Computed values

ZnS (001) surface in P42/mnm, d_slab = 11.4 Å | HSE06@PBE | calculated band gap: 3.58 eV; vs experiment: bulk ZnS (phase not stated): band gap 3.6 eV (bulk)
TiGeN2O in Cc | hybrid DFT (HSE06) | calculated band gap: 3.93 eV
Ag (001) surface in Fm-3m, d_slab = 8.2 Å | DFT (r2SCAN) | density of states within about 0.2 eV of the Fermi level: 0.265 states/eV per atom
CoFe (11-20) surface in R-3m, d_slab = 8.7 Å | EAM (force field) | surface energy: 2.02 J/m²
ScInF6 in R-3 | DFT (r2SCAN) | calculated smallest direct gap: 6.909 eV
In2GaP3 (100) surface in Imm2, d_slab = 8.0 Å | DFT (LDA) | electron affinity: 4.25 eV
beta-tin-type InSb (100) surface, d_slab = 14.5 Å | PW91 | work function: 4.23 eV; vs experiment: InSb (zinc blende, F-43m): work function 4.77 eV
TiTaNb2N4 in P3m1, neutral Ti-site vacancy, biaxially strained by +1.5% in the (0001) plane, cell of 32 atoms | DFT-PBEsol | mean outward shift of the defect site's first shell of neighbours: 0.074 Å | largest shift of a host atom: 0.082 Å
Ge2Si (100) surface in C2/m, d_slab = 11.9 Å, hydrogen termination | GLLB-SC | calculated band gap: 1.54 eV
PtSeTe in P3m1 | DFT (r2SCAN) (remark: doubtful) | density of states within about 0.4 eV of the Fermi level: 0.293 states/eV per atom
HfSnS4 (110) surface in Imma, d_slab = 10.4 Å | PBE0@PBE | calculated band gap: 2.71 eV
GaAl3N4 in P-43m, C substituting for N, 1 in 16 | DFT-PBEsol (remark: doubtful: the moment doesn't fit the electron count, so bands are partly filled on this k-mesh) | net spin moment of the cell: 0.525 μB | largest spin moment on one atom: 0.116 μB
CaMgGe (110) surface in F-43m, d_slab = 14.4 Å | HSE06@PBE | electron affinity: 2.78 eV
rutile SnO2, neutral Sn-site vacancy, 24-site supercell | DFT (LDA) | net spin moment of the cell: 3.928 μB | largest spin moment on one atom: 0.668 μB
SrZn2Sb2 in P-3m1, neutral Sr-on-Zn antisite, 30-atom cell | DFT-PBEsol | density of states within about 0.4 eV of the Fermi level: 0.063 states/eV per atom
KLiMnO2 in C2/m, Fe replacing Mn, 1 out of 6 | DFT (LDA) (remark: doubtful: the moment doesn't fit the electron count, so bands are partly filled on this k-mesh) | calculated gap between filled and empty levels: 0.000 eV
B20 CoSi in P213, (001) surface, 8.8 Å film | WC | work function: 4.43 eV; vs experiment: CoSi (P213): work function 4.87 eV (polycrystal)
ScAlN2 in R-3m, Se replacing N, 1 out of 14 | DFT-PBE | substitution energy: 3.91 eV
CdZn3O4 in Pm, -1.5% biaxial strain in the (001) plane, indexed on the ordered cell | DFT-PBE | calculated widest gap near the Fermi level: 0.332 eV | calculated gap between filled and empty levels: 0.332 eV; vs experiment: CdZn3O4 (alloy, P63mc): band gap 2.46 eV (film, near-band-edge luminescence)
CuPt-ordered InGaP2 | DFT-PBEsol | lattice constant a: 3.998 Å | lattice constant c: 19.68 Å | density: 4.507 g/cm³ | mean distance to the nearest neighbour: 2.402 Å | shortest distance between two atoms: 2.347 Å
NiGe, (001) film, about 12 Å thick, with Al for the outermost Ge | DFT (r2SCAN) | density of states within about 0.2 eV of the Fermi level: 0.297 states/eV per atom
SnGe2SiO8 in Pmmm | DFT-PBE | formation energy: -1.75 eV per atom
La2BiO2 (100) surface in I4/mmm, d_slab = 4.1 Å | DFT-PBE | mean distance to the nearest neighbour: 2.516 Å | distance between the film's outermost nuclei: 3.790 Å | shortest distance between two atoms: 2.278 Å
Ge11Si in P1, neutral Li interstitial defect, 36-atom supercell, Si-rich conditions | DFT-PBE (remark: doubtful: it includes the strain energy of another functional's geometry) | formation energy: 0.32 eV
YInGa4Al2N8 in Pm | DFT-PBE (remark: doubtful: it includes the strain energy of another functional's geometry) | formation energy: -0.78 eV per atom
Sb4SeS2Te3 in P1 | PBE+D3(BJ) | density: 5.946 g/cm³ | mean distance to the nearest neighbour: 2.781 Å | lattice constant a: 8.173 Å | lattice constant b: 8.190 Å | lattice constant c: 10.02 Å | mean distance from S to its 3 nearest neighbours: 2.704 Å
KAuF4 in I4/mcm, neutral F-site vacancy, 24-atom supercell, elemental reference states | SevenNet-l3i5 (machine-learned potential) | formation energy: 2.68 eV
GaAl3PSbAs2 in Pm | DFT (r2SCAN) | formation energy: -0.48 eV per atom
NaInOS in Pmm2, neutral antisite In on the Na sublattice, 32-atom supercell, elemental reference states | DFT-PBEsol (remark: doubtful: it includes the strain energy of another functional's geometry) | formation energy: 1.42 eV
MnCoNi6 in P4/mmm, neutral antisite Ni on the Mn sublattice, 32-atom supercell, elemental reference states | DFT (r2SCAN) (remark: doubtful: it includes the strain energy of another functional's geometry) | formation energy: 1.03 eV
InBP2 (11-20) surface in R3m, d_slab = 7.3 Å | r²SCAN+rVV10 (remark: doubtful: it includes the strain energy of another functional's geometry) | surface energy: 0.37 J/m²
ilmenite LiNbO3 | GLLB-SC | calculated band gap: 6.56 eV; vs experiment: LiNbO3 (R3c): optical gap 3.8 eV (single crystal, onset of fundamental absorption, approximate)